Simulation summary

## V24Si24SbAs22Te in P4mm
r²SCAN results
formation enthalpy: -0.44 eV atom⁻¹

## Zr4MgN5 in I4/m, #87
r²SCAN results
formation enthalpy: -1.83 eV atom⁻¹

## ZnBaGe in P-6m2, #187
r²SCAN results
formation enthalpy: -0.60 eV atom⁻¹

## CsCl-type CoTi, without spin polarization
r²SCAN results
formation enthalpy: -0.25 eV atom⁻¹
measured: CoTi (Pm-3m): formation enthalpy = -82.6 kJ/mol (298 K, direct synthesis calorimetry)

## Ti4GaSi3Se4 in P-42m, #111
r²SCAN results
formation enthalpy: -0.91 eV atom⁻¹

## SnGa6O10F2 in C2/m, #12
rev-vdW-DF2 results
formation enthalpy: -2.02 eV atom⁻¹

## AgIrLa2 in P2_1/m, #11
r²SCAN results
formation enthalpy: -0.58 eV atom⁻¹

## Zr8C7 in Fm-3m, #225
r²SCAN results
formation enthalpy: -0.96 eV atom⁻¹

## NiTiP2O8 in P2_1/c, #14
r²SCAN+U results
formation enthalpy: -2.49 eV atom⁻¹

## chromium borate (CrBO3) in Pnma, #62
r²SCAN+U results
formation enthalpy: -2.50 eV atom⁻¹

## zinc fluoride (ZnF2) in I-42d, #122
HSE results
formation enthalpy: -2.40 eV atom⁻¹
measured: ZnF2 (P42/mnm): formation enthalpy = -764.4 kJ/mol (298 K, fluorine bomb calorimetry)

## V7AuAg8F48 in C2/m, #12
r²SCAN results
formation enthalpy: -2.38 eV atom⁻¹